Within r2SCAN, Pb2ZnTe3 [I4/mmm] (at 1 GPa) (remark: doubtful) is found to have a near-Fermi-level density of states (DOS, window half-width ≈ 0.2 eV) of 0.062 states/eV per atom.
Within GW (G0W0 from PBE), SrCaPI [Pmm2] is found to have a computed direct band gap of 2.133 eV.
Fe3C2 [Pnma] was studied in MACE-MPA-0 (machine-learned potential), where its E_form equals 0.15 eV/atom.
Within PBEsol, GdGa [Cmcm, no. 63] (+1% biaxial strain in the (001) plane, other dimensions held) is found to have a mean nearest-neighbour distance of 2.827 Å, a shortest bond length from Gd to its first coordination sphere of 3.060 Å and a maximum first-shell bond length around gadolinium of 3.188 Å.
Within PBE, Fe₅CoSe₆ [P3̄m1, no. 164] (+0.75% uniaxial strain along [11-20]) is found to have a near-Fermi-level density of states (DOS, window half-width ≈ 0.4 eV) of 1.100 states/eV per atom, an electron spin polarization in an energy window around EF of -43.24 %, a largest local spin magnetic moment μ_spin of 2.418 Bohr magnetons, a strain energy per atom of 0.275 meV/atom and a longitudinal stress in uniaxial tension (+) or compression (−) of 0.737 GPa.
Within MEAM (force field), Fe4CoNi3 [P4mm] is found to have a single-crystal elastic constant C44 of 82.33 GPa, a Poisson's ratio (Hill) of 0.353, a polycrystalline longitudinal sound velocity of 5.593 km/s, a shear sound speed (polycrystalline) of 2.664 km/s and an elastic-constant Debye temperature TD of 395.8 K.
Within PW91, Ti₃Co₃GeSi₂ [P6̄, no. 174] is found to have a magnetic moment per atom of 0.04 μB per atom.
Within PBE+rVV10L, an ultrathin sheet of MoTiS₂Te₂ is found to have a near-Fermi-level density of states (DOS, window half-width ≈ 0.2 eV) of 0.859 states/eV per atom.
Within PET-OMAD-S (machine-learned potential), MgZn₃S₃Se [R3m, no. 160] (+1.5% uniaxial strain along [1-100]) is found to have a cell volume per atom of 20.9 Å³/atom.
Ge₃Si₂C₃ [P3m1, no. 156] was studied in rev-vdW-DF2, where its cell parameter a equals 3.082 Å, its c-axis lattice parameter equals 14.09 Å, its calculated density equals 4.443 g/cm3 and its mean nearest-neighbour distance equals 1.905 Å.
Ni₃Pd [C2/m, no. 12] was studied in MACE-MPA-0 (machine-learned potential), where its cell volume per atom equals 12.1 Å³/atom.
HfWO5 [Pm] was studied in PBE, where its computed direct band gap equals 0.756 eV.
MnGeS₂ [Pmmm, no. 47] was studied in HSE06, where its magnetic moment per atom equals 0.00 μB per atom.
Within RPBE, MgSnCSe [R3m, no. 160] (-0.8% uniaxial strain along [11-20]) is found to have a cell volume per atom of 23.2 Å³/atom.
In experiments on Pt5Se4 (P21/c), the volume is 18.35 Å³/atom (diffraction). luberoite (Pt₅Se₄) was studied in PET-OMat-S (machine-learned potential), where its cell volume per atom equals 19.1 Å³/atom.
Within HSE03, ZrVS4 [P-6m2] is found to have a largest local spin magnetic moment μ_spin of 1.176 Bohr magnetons.